Computed values

SnWO₄ (space group No. 14) by r2SCAN meta-GGA => elastic modulus c11 73.1 GPa, elastic modulus c12 37.0 GPa, elastic modulus c13 36.4 GPa, elastic modulus c22 125 GPa, elastic modulus c23 35.2 GPa, elastic modulus c33 134 GPa
Na₂Ga₂O₃ (space group No. 12) by r2SCAN meta-GGA => E(VB) − E(VB−1) 0.11 eV
Ba2MnPt4Ga3 (space group P-4m2) by r2SCAN meta-GGA => principal EFG component V_zz at the Ba site 1.70 ×10²¹ V/m², asymmetry parameter η of the Ba EFG tensor 0.63, magnitude of C_Q(Ba) 9.67 MHz, Ba NQR frequency ν_NQR (highest line) 5.14 MHz, principal EFG component V_zz at the Mn site 2.99 ×10²¹ V/m², asymmetry parameter η of the Mn EFG tensor 0.00
Sc₃Ni₄As₄ (space group No. 71) by r2SCAN meta-GGA => unscreened plasma energy of the conduction electrons 2.70 eV, unscreened plasma energy (minimum over polarisation directions) 2.03 eV, lowest plasmon energy 18.71 eV, opaque-surface solar absorptance α_sol 50 %, visible light transmission (VLT) through a 10 nm film 26 %, spectral width of the indefinite-permittivity range 0.00 eV
C13H6S12 (space group P-1) by r²SCAN+rVV10 => volume 14.9 A^3/atom; vs experiment: volume = 15.35 Å³/atom (150 K, diffraction)
PtTe₂ (space group No. 166) by r²SCAN+rVV10 => ε_2^inter(3 eV) 12, ε_2^inter(5 eV) 11
Na₄SnCl₆ (space group No. 63), 119Sn Mössbauer spectroscopy by r2SCAN meta-GGA => δ_IS (Sn, rel. to CaSnO₃ or SnO₂) 4.39 mm/s, Sn Mössbauer ΔE_Q -0.60 mm/s, principal EFG component V_zz at the Sn site 6.81 ×10²¹ V/m², asymmetry parameter η of the Sn EFG tensor 0.59
YCoSn (space group No. 12) by r2SCAN meta-GGA (remark: With all its spins parallel, the crystal lies 5.8 meV per spin above this order in r2SCAN, which is far less than in the model. So its spins don't follow the model, and none of these values can be relied on) => Curie–Weiss temperature -95 K
TiO₂ (space group No. 62) by HSE06 hybrid DFT => theoretical band gap 4.77 eV; vs experiment: TiO2 (anatase, I41/amd): band gap = 3.2 eV
YbThSi2O7 (space group C2) by HSE06 hybrid DFT => theoretical minimum vertical gap between the valence and conduction bands 1.80 eV, theoretical band-gap energy (incl. SOC) 1.20 eV, theoretical spin-orbit-corrected direct band-gap energy 1.22 eV
SrIn₂O₄ (space group No. 62) by r²SCAN shifted to the HSE06 gap => zero-frequency electronic refractive index 1.98, optical permittivity ε_opt 3.90, RI at 589 nm 2.02, static electronic birefringence 0.033, 589 nm birefringence 0.032, V-number 29
Cu8Al (space group I4/mmm) by r2SCAN meta-GGA => shear modulus 55.8 GPa, Young modulus 150 GPa, Poisson ratio 0.34, ρ 8.43 g/cm3, bulk modulus 158 GPa, A_U 2.3